crystal; symmetry; theory; volume [Å³/atom]; measured
La3Y; R-3m; DFT (r2SCAN); 37; -
SrNi4Sn12; Im-3, no. 204; DFT (r2SCAN); 23; -
RbTmCl4; C2/c, no. 15; r²SCAN+rVV10; 31; -
BaNiO3-type BaTiSe3; -; r²SCAN+rVV10; 26; -
K2HfI2Br4; I4/mmm, no. 139; r²SCAN+rVV10; 35; -
UTaO5; P2221, no. 17; r²SCAN+U; 14; -
ScRhZn; P-62m, no. 189; DFT (r2SCAN); 16; -
K3MnPu2Se6; C2/m, no. 12; r²SCAN+rVV10; 28; -
Ba2Cu2CmNbO8; P4/mmm, no. 123; DFT (r2SCAN); 13; -
BaNiCu; P21/m, no. 11; r²SCAN+rVV10; 28; -
Cs3TlU2Se6; C2/m, no. 12; r²SCAN+rVV10; 35; -
Ba4GaNb3O12; Im-3m, no. 229; DFT (r2SCAN); 14; -
NbRh6Sn; P4/mmm, no. 123; DFT (r2SCAN); 15; -
Cs5Cr2S6; P1, no. 1; r²SCAN+rVV10; 34; -
Hf2VPd; P4/mmm, no. 123; DFT (r2SCAN); 18; -
RaMn2Cm2O7; I4/mmm, no. 139; r²SCAN+U; 13; -
PHSeS; P1, no. 1; r²SCAN+rVV10; 20; -
Rb2TlNpF8; I-4m2, no. 119; DFT (r2SCAN); 19; -
MgHf3Co8; P3m1, no. 156; DFT (r2SCAN); 13; -
Zr2Co6C; Fm-3m, no. 225; DFT (r2SCAN); 12; -
Na2Sn3Br8; C2/m, no. 12; r²SCAN+rVV10; 33; -
K2SO4; Pnma; DFT (r2SCAN); 15; volume 15.17 Å³/atom (15 K, diffraction)
PdV4S8; I-4m2; DFT (r2SCAN); 18; -
MnFe3V2(PO4)6; P1; r²SCAN+U; 12; -